[PBEsol] In₄ScAlN₆ in P3m1, at 15 GPa: volume = 13.2 A^3/atom
[PBEsol] cubic germanium telluride, +3% biaxial strain in the (001) plane: volume = 27.3 A^3/atom; vs experimental value: unstrained GeTe (Fm-3m): volume = 26.81 Å³/atom (diffraction)
[PBE+U] Ti₂MnNb₆O₂₁ in Cm: volume = 13.8 A^3/atom
[PBEsol] TiN (titanium nitride): volume = 9.3 A^3/atom; vs experimental value: volume = 9.49 Å³/atom (diffraction)
[MACE-MPA-0 (machine-learned potential)] Cd₅MnS₅Se in P3m1, at 0.5 GPa: volume = 26.0 A^3/atom
[PBEsol] TlAuP₂ in R3m: volume = 23.6 A^3/atom
[PBEsol] ordered Ga₀.₅Al₀.₅As₀.₅Sb₀.₅ in P3m1: volume = 26.0 A^3/atom
[rev-vdW-DF2] PbGeBiAs in R3m, -0.75% biaxial strain in the (10-10) plane: volume = 28.7 A^3/atom
[PBEsol] SnGe7 in Amm2: volume = 24.4 A^3/atom
[r²SCAN+D4] AlBNAs in P6̄m2, at 0.5 GPa: volume = 16.9 A^3/atom
[PBE] ordered PbSe₀.₅Te₀.₅ in R3̄m: volume = 32.6 A^3/atom
[PBE] Ni3CdGe4S8 in Pm: volume = 22.4 A^3/atom
[PBEsol] full-Heusler VFe₂Sn (remark: not the ground state): volume = 12.8 A^3/atom; vs experimental value: volume = 13.23 Å³/atom (diffraction)
[PET-OMat-S (machine-learned potential)] NbN (niobium nitride) in P6₃mc: volume = 13.4 A^3/atom; vs experimental value: NbN (Fm-3m): volume = 10.50 Å³/atom (diffraction)
[r²SCAN] SnGe in P3m1, +1% biaxial strain in the (0001) plane: volume = 29.4 A^3/atom
[MACE-MPA-0 (machine-learned potential)] CaCu5-type lanthanum pentanickel: volume = 14.4 A^3/atom; vs experimental value: volume = 14.42 Å³/atom (diffraction)
[SevenNet-0 (machine-learned potential)] AuSbSSe in R3m, at 3 GPa: volume = 26.4 A^3/atom
[r²SCAN] HfNb3O8 in Immm: volume = 12.0 A^3/atom
[PBE] Bi₂O₂S (bismuth oxysulfide) in I4/mmm: volume = 18.4 A^3/atom
[PBEsol] Sr₂TiSnO₆ in I4/m, at 2.5 GPa: volume = 12.3 A^3/atom
[MACE-MPA-0 (machine-learned potential)] BaAl₂SnO₆ in I4̄2m: volume = 11.5 A^3/atom
[EAM (force field)] CoAg₂Al₃ in P3m1, -2% uniaxial strain along [1-100] (remark: doubtful: it relaxed to a cell whose proportions differ from the given one's by over 8%): volume = 15.8 A^3/atom
[PBE] TiMoN₂ in P3̄m1, +3% uniaxial strain along [1-100]: volume = 10.1 A^3/atom
[PBEsol] Zn₃Al₂O₆ in R3m: volume = 10.5 A^3/atom